Calculated properties

* SiGe (Imm2), +2% biaxial strain in the (001) plane, other dimensions held: GGA-PBE mean distance to the nearest neighbour 2.436 Å, shortest distance from Si to its first shell of neighbours 2.426 Å, longest distance from Si to its first shell of neighbours 2.486 Å
* Cr3PdN (Pm-3m, cubic): GGA-PBE (remark: doubtful) density of states within about 0.2 eV of the Fermi level 1.353 states/eV per atom
* ordered Hf0.25Ti0.75O2 (Cmmm, orthorhombic): PBE0 calculated band gap 4.1 eV
* alpha-germanium(II) telluride (R3m, rhombohedral): GGA-PBEsol volume 26 Å³ per atom [experimental value: GeTe (Fm-3m): volume = 26.81 Å³/atom (diffraction)]
* ordered W0.25Mo0.75STe (P3m1, trigonal), -0.75% uniaxial strain along [11-20]: rev-vdW-DF2 mean transverse strain 0.153 %
* Cs2CuNbSe4 (Fddd), +4.5% uniaxial strain along [001], other dimensions held: GGA-PBEsol energy relative to the unstrained cell 3.777 meV/atom, uniaxial stress, positive in tension 0.839 GPa
* CuYTe2 (P-4m2, tetragonal): PBE+D3(BJ) calculated band gap 0.0 eV [experimental value: CuYTe2 (low-temperature trigonal, P-3m1): band gap = 0.6 eV (ceramic)]
* MgMnSb2 (P4/nmm): PET-OMat-S (machine-learned potential) formation energy 0.0 eV per atom